First-principles data

| Compound | Symmetry | Case | Theory | Remark | Result | expt. |
|---|---|---|---|---|---|---|
| tetragonal ordered Ga₀.₂₅Al₀.₇₅N | No. 115 | biaxial ε∥ = -2.4%, (001) plane | HSE | - | calculated minimum vertical band gap 4.716 eV | Ga0.25Al0.75N (alloy, wurtzite, P63mc): band gap = 5.25 eV (film, 300 K, deep-UV photoluminescence) |
| tetragonal magnesium ditantalate | No. 136 | - | GGA-PBEsol | without LO-TO splitting | highest-frequency Γ mode without LO–TO splitting 875 cm⁻¹ | - |